DFT results

With r²SCAN, we obtain for tetragonal Au2MgSnSr (space group No. 119) (on the lattice of SrAu2ZnSn) a DOS near EF (about ±0.2 eV) of 0.502 states/eV per atom, an intraband plasma frequency ωp (isotropic average) of 5.019 eV, an unscreened plasma energy in the basal plane of 5.034 eV, an unscreened plasma frequency along c of 4.988 eV, an orientation-averaged ρλ product of 14.51 10⁻¹⁶ Ω m² and a basal-plane ρλ of 13.48 10⁻¹⁶ Ω m².

Calculations on hexagonal BiPSc2 (space group No. 194) (at 2 GPa) with HISS yield a DOS near EF (about ±0.2 eV) of 0.194 states/eV per atom.

With r²SCAN, we obtain for orthorhombic AlSc3Si2 (space group No. 71) a DOS near EF (about ±0.2 eV) of 0.547 states/eV per atom.

Calculations on orthorhombic Ru2Ti (space group No. 65) with rVV10 yield a DOS near EF (about ±0.2 eV) of 1.173 states/eV per atom.

With r2SCAN+SOC, we obtain for monoclinic CuRhTe4 (space group No. 10) (at 2 GPa) a DOS near EF (about ±0.2 eV) of 0.362 states/eV per atom.

With GGA-PBEsol, we obtain for Sn2Ge2PAs3 (space group C2) a DOS near EF (about ±0.2 eV) of 0.289 states/eV per atom.

With r²SCAN, we obtain for cubic AuFe4Nb (space group No. 216) a DOS near EF (about ±0.2 eV) of 0.840 states/eV per atom, a spin polarization ratio near the Fermi energy of -46.03 % and a highest spin moment of any atom of 2.623 Bohr magnetons.

With BEEF-vdW, we obtain for orthorhombic Nb3Ni2Ta (space group No. 38) (-1.6% biaxial strain in the (100) plane) a DOS near EF (about ±0.2 eV) of 0.856 states/eV per atom, a ΔE vs. the undeformed cell of 3.645 meV atom⁻¹ and a ⟨σ∥⟩ (tension positive) of -2.046 GPa.

With HISS, we obtain for tetragonal AgHf2Ti (space group No. 123) a DOS near EF (about ±0.2 eV) of 0.426 states/eV per atom, a mean Fermi velocity ⟨vF⟩ of 3.065 10⁵ m/s, a G_VRH of 64.49 GPa, a Young's modulus (Voigt–Reuss–Hill average) of 163.0 GPa, an elastic stiffness coefficient c11 of 210.5 GPa and an elastic stiffness coefficient c12 of 43.57 GPa.

With HISS, we obtain for cubic GaMn3 (space group No. 225) a DOS near EF (about ±0.2 eV) of 0.270 states/eV per atom, a spin polarization ratio near the Fermi energy of -7.65 % and a highest spin moment of any atom of 4.605 Bohr magnetons. When GaMn3 (I4/mmm) is measured, the ordered moment is 3 μB (powder, for Mn, neutron diffraction).

Calculations on orthorhombic CuO3Sr2 (space group No. 71) with HSE yield a DOS near EF (about ±0.2 eV) of 0.088 states/eV per atom.

With r2SCAN+rVV10, we obtain for trigonal Hf3P4Sc (space group No. 156) a DOS near EF (about ±0.2 eV) of 0.305 states/eV per atom.

With GGA-PBEsol, we obtain for cubic AlCdLaY (space group No. 216) (on the lattice of MgLaYAl) a DOS near EF (about ±0.2 eV) of 0.878 states/eV per atom and a mean Fermi velocity ⟨vF⟩ of 2.738 10⁵ m/s.

With rSCAN, we obtain for trigonal CN4NbTa4 (space group No. 156) a DOS near EF (about ±0.2 eV) of 0.271 states/eV per atom.

Calculations on tetragonal Cu3Mg2Sc (space group No. 123) (on the lattice of Mg2ScPd3) with GGA-PBEsol yield a DOS near EF (about ±0.2 eV) of 0.417 states/eV per atom.

With WC, we obtain for hexagonal Ag3Ni3Sn2 (space group No. 187) a DOS near EF (about ±0.2 eV) of 0.615 states/eV per atom.

With rVV10, we obtain for Pd5SnSe2 (space group I4/mmm) (+3% biaxial strain in the (001) plane) a DOS near EF (about ±0.2 eV) of 0.557 states/eV per atom and a ⟨σ∥⟩ (tension positive) of 2.395 GPa.

Calculations on Fe2P-type GePd2 (+5.4% shear strain between [0001] and [11-20]) with DFT-LDA yield a DOS near EF (about ±0.2 eV) of 0.253 states/eV per atom.

Calculations on orthorhombic NbW3 (space group No. 71) with GGA-PBEsol yield a DOS near EF (about ±0.2 eV) of 0.394 states/eV per atom, a mean Fermi velocity ⟨vF⟩ of 7.837 10⁵ m/s, a G_VRH of 128.9 GPa, a Young's modulus (Voigt–Reuss–Hill average) of 336.2 GPa, a Poisson's ratio (Voigt–Reuss–Hill average) of 0.304 and a speed of sound (longitudinal, polycrystalline) of 5.244 km/s.

With r²SCAN, we obtain for orthorhombic HfLa2N (space group No. 71) a DOS near EF (about ±0.2 eV) of 0.719 states/eV per atom and a mean Fermi velocity ⟨vF⟩ of 3.429 10⁵ m/s.

With AM05, we obtain for orthorhombic HfInTi2 (space group No. 47) a DOS near EF (about ±0.2 eV) of 1.320 states/eV per atom and a mean Fermi velocity ⟨vF⟩ of 2.212 10⁵ m/s.

Calculations on Zr3B4 (space group Immm) with WC yield a DOS near EF (about ±0.2 eV) of 0.478 states/eV per atom.

Calculations on Ag2Au (space group I4/mmm) (+1% biaxial strain in the (001) plane) with HSEsol+SOC yield a DOS near EF (about ±0.2 eV) of 0.195 states/eV per atom, a mean Fermi velocity ⟨vF⟩ of 14.19 10⁵ m/s, a ΔE vs. the undeformed cell of 1.427 meV atom⁻¹ and a ⟨σ∥⟩ (tension positive) of 1.000 GPa.

With DFT-LDA, we obtain for ScAuAg (space group I4mm) a DOS near EF (about ±0.2 eV) of 0.362 states/eV per atom and a mean Fermi velocity ⟨vF⟩ of 5.486 10⁵ m/s.